formula, space group, case, functional, theoretical band-gap energy [eV], measured
ordered Zn0.5Hg0.5S, P-4m2, "under uniaxial strain of +1.5% in the [100] direction, other dimensions fixed", GW (G0W0@PBE), 1.1, -
ilmenite-type MgGeO3, R-3, -, HSE06, 5.4, "MgGeO3 (Pbca): optical gap 5.68 eV (polycrystal, 295 K, diffuse reflectance)"
D03 Fe3Al, -, -, AM05, 0.0, "band gap 0 eV (metallic, no gap)"
ThAl, Cmcm, "under uniaxial strain of +3.6% in the [100] direction, other dimensions fixed", r2SCAN, 0.0, -